Computed values

Crystal & Symmetry & System & Method & Remark & Calculated minimum direct energy gap [eV] & expt. \\
\hline
AlIn₂Sb₃ & P3m1, trigonal & - & B3LYP & - & 1.295 & - \\
8H-SiC & P63mc & +1.5% biaxial strain in the (0001) plane & HSE06@PBE & - & 3.886 & unstrained SiC (cubic, F-43m): smallest direct gap = 6.0 eV (300 K) \\
rock-salt lithium chloride & Fm-3m, cubic & - & GW (G0W0 from LDA) & - & 9.100 & band gap = 9.4 eV \\
HfS₄Sn & P-3m1, trigonal & - & LDA+SOC & - & 1.442 & - \\
Al₂GaN₃ & Cm, monoclinic & Cm ordering, 39% unlike pairs & PBEsol & - & 3.230 & Al2GaN3 (alloy, P63mc): band gap = 4.87 eV (film, optical transmittance and reflectance) \\
GaO₆Pb₂Sb & P4/mmm, tetragonal & +2.25% uniaxial deformation along [110] & PBEsol & - & 0.518 & - \\
CsYHgSe3 & Cmcm & +2% biaxial strain in the (001) plane & HSE06@PBE & - & 2.275 & unstrained CsYHgSe3 (orthorhombic, Cmcm): band gap = 2.54 eV (single crystal, (001) face, measured on (001) crystal face) \\
ordered CuIn₀.₇₅Ga₀.₂₅O₂ & P-3m1, trigonal & (0001) in-plane biaxial strain of +1.5%, no out-of-plane cell relaxation & PBEsol & - & 0.665 & - \\
As₂OSi₂ & Cmc2₁, orthorhombic & - & HSE06@PBE & - & 2.042 & - \\
O₆SSn₃ & Cmcm, orthorhombic & - & rev-vdW-DF2 & - & 2.559 & - \\
ordered Mg₀.₂₅Cd₀.₇₅Se & Amm2, orthorhombic & - & r²SCAN & - & 1.446 & - \\
chloromagnesite (anhydrous magnesium chloride) & - & (0001) in-plane biaxial strain of +2.4%, no out-of-plane cell relaxation & LDA (VWN) & - & 4.905 & unstrained MgCl2 (R-3m): band gap = 9.2 eV \\
CSi₉ & I-4, tetragonal & +3% [100]/[001] shear strain & r²SCAN & - & 1.267 & - \\
MoO₉W₂ & Cmmm, orthorhombic & -1.2% uniaxial deformation along [010] & PBEsol & - & 1.002 & - \\
ordered Sc₀.₅In₀.₅N & P4/mmm, tetragonal & +2.25% [100]/[001] shear strain & LDA & - & 0.810 & - \\
ordered SrZr₀.₅Hf₀.₅O₃ & P4/mmm, tetragonal & at 4 GPa & MS2 & - & 4.131 & - \\
rock-salt calcium monoselenide & Fm-3m, cubic & +1.12% [001]/[110] shear strain & GW (G0W0 from PBE) & - & 4.608 & unstrained CaSe (Fm-3m): smallest direct gap = 4.9 eV (at an unstated temperature) \\
GeS₇Sb₃Sc & P3m1, trigonal & - & HSE06 & - & 1.033 & - \\
Cs2SnBr6 & Fm-3m & - & PBE & - & 1.468 & - \\
YAlN2 & P3m1 & - & AM05 & - & 2.544 & - \\
cubic yttrium(III) oxide & - & - & HSE06@PBE & - & 5.732 & band gap = 5.6 eV (approximate) \\
HgOSrTe & Cmcm, orthorhombic & - & LDA & doubtful: the gap is so narrow that the bands may be crossed or inverted & 0.031 & - \\
ordered Mg₀.₅Zn₀.₅Cl₂ & - & nanosheet & HSE06 & - & 6.360 & - \\
cubic perovskite calcium zirconium trioxide & - & - & HSE06 & - & 5.326 & - \\